Calculated properties

DFT-LDA run on 2H-MoTe2 [P63/mmc, hexagonal], -2% (0001) biaxial strain finished: volume = 24.1 Å³ per atom [expt.: unstrained MoTe2 (P63/mmc): volume = 24.96 Å³/atom (diffraction)]
GGA-PBE run on WMoRuCo [Pmmm, orthorhombic], using the NbMoRuCo cell parameters finished: net moment = 0.00 μB per atom
GGA-PBEsol run on Ga2AlPAs2 [P3m1], -1.5% biaxial strain in the (11-20) plane finished: computed smallest direct gap = 1.060 eV
GGA-PBEsol run on GeBrI, sheet, +1% biaxial strain in its plane (remark: doubtful) finished: electron affinity = 4.20 eV
GGA-PBE run on CsRbSc2Se4 [C2/m, monoclinic], -1.5% uniaxial strain parallel to [001] finished: lattice constant a = 16.42 Å, lattice constant b = 4.082 Å, lattice constant c = 6.928 Å, density = 4.503 g/cm³, mean distance to the nearest neighbour = 2.929 Å, shortest distance from Se to its first shell of neighbours = 2.743 Å
GGA-PBE run on Pb2BiTaO6 [P4/mmm] finished: volume = 15.7 Å³ per atom
PET-OMat-S (machine-learned potential) run on ZrGeN2 [R-3m, rhombohedral] finished: lowest optical phonon at the zone centre (negative if imaginary) = -162.4 cm⁻¹
GFN1-xTB (tight binding) run on brookite TiO2, (001) plane strained biaxially by +1%, remaining dimensions unchanged finished: computed smallest direct gap = 2.112 eV [expt.: unstrained TiO2 (brookite, Pbca): band gap = 3.0 eV]
GW (G0W0@PBEsol) run on SiGe [Pmma, orthorhombic], at 3 gigapascals finished: computed band gap = 0.78 eV [expt.: Si0.5Ge0.5 (alloy, amorphous): optical gap = 1.45 eV (film, hydrogenated a-Si,Ge:H, about 50 at.% Ge, glow discharge, Tauc plot)]
SCAN run on ZrTiCoSi2 [I-4m2] finished: net moment = 0.34 μB per atom
PBE+D3(BJ) run on W2Mo2S3Se5 [Pm, monoclinic], (001) plane strained biaxially by +2.4%, remaining dimensions unchanged finished: mean distance to the nearest neighbour = 2.473 Å, shortest distance from W to its first shell of neighbours = 2.414 Å, longest distance from W to its first shell of neighbours = 2.554 Å
WC run on Cu4O3 [I41/amd, tetragonal], -1.5% (001) biaxial strain finished: net moment = 0.00 μB per atom
SCAN run on SiNbO4 [R-3m, rhombohedral] (remark: doubtful: it includes the strain energy of another functional's geometry) finished: energy of formation = -2.12 eV per atom
HSE run on Na3ScF6 [Fm-3m, cubic] finished: computed smallest direct gap = 7.833 eV
PET-OMAD-S (machine-learned potential) run on Hf2CN [Cm, monoclinic] finished: energy relative to the C2/m order = -8.841 meV/atom
PBE+D3(BJ) run on Zr2WMoS8 [P3m1, trigonal], -0.75% uniaxial strain parallel to [1-100] (remark: doubtful) finished: density of states within about 0.4 eV of the Fermi level = 0.157 states/eV per atom
optB88-vdW run on SiO2 [I4/mmm] finished: computed smallest direct gap = 5.082 eV [expt.: SiO2 (P42/mnm): optical gap = 8.75 eV (single crystal, 290 K, optical absorption threshold)]
GGA-PBEsol run on Ga2AlSb3 [P3m1] finished: bulk modulus = 53 GPa
GGA-PBEsol run on Mn2Fe2PtNi5 [P4mm, tetragonal], -1% uniaxial strain parallel to [001] finished: density of states within about 0.2 eV of the Fermi level = 1.009 states/eV per atom, spin polarisation near the Fermi level = -45.73 %, largest spin moment on one atom = 3.368 μB
DFT-LDA run on NaLiTi2O4 [C2/m], -1% biaxial strain in the (001) plane finished: density of states within about 0.2 eV of the Fermi level = 0.440 states/eV per atom
SevenNet-0 (machine-learned potential) run on WMo7N8 [P2/m, monoclinic], (100) plane strained biaxially by +1%, remaining dimensions unchanged finished: energy relative to the unstrained cell = 5.194 meV/atom, mean in-plane stress, positive in tension = 7.990 GPa
BLYP run on AlB2-type VB2, -3% (0001) biaxial strain (remark: without LO-TO splitting) finished: top optical phonon = 988 cm⁻¹
PET-MAD-S 1.6 (machine-learned potential) run on CsCl-type RuSi [Pm-3m], -1.5% uniaxial strain along [001] finished: volume = 12.3 Å³ per atom
MACE-MPA-0 (machine-learned potential) run on Sr2HfRuO6 [C2/m] finished: bulk modulus = 157 GPa